Simulation summary

Lu2TaNbO8 in P2 | GGA-PBEsol | calculated band gap 3.53 eV
trigonal MoNbSe2Te2 in #156 | r2SCAN meta-GGA | density of states within about 0.4 eV of the Fermi level 0.426 states/eV per atom
orthorhombic NiCoTi2Si2 in #31 | MACE-MPA-0 (machine-learned potential) | lowest optical phonon at the zone centre (negative if imaginary) 118.8 cm⁻¹
HfSnSe2Te2 in P2/m | rVV10 | density of states within about 0.2 eV of the Fermi level 0.429 states/eV per atom
tetragonal CuSr2O2Br2 in #139, neutral vacant bromine site, 35-atom cell | PBE+D3(BJ) | density of states within about 0.4 eV of the Fermi level 0.099 states/eV per atom
hexagonal LiO | GW (G₀W₀@PBE) | calculated band gap 5.06 eV [lab value: optical gap = 3.0 eV (powder, 295 K, UV/Vis diffuse reflectance)]
alpha-cristobalite GeO2 in #92, neutral oxygen self-interstitial, 24-atom cell, Ge-rich | PET-OMAD-S (machine-learned potential) | defect formation energy 4.15 eV
orthorhombic TiHfN in #65 | PET-OMAD-S (machine-learned potential) | bulk modulus 194 GPa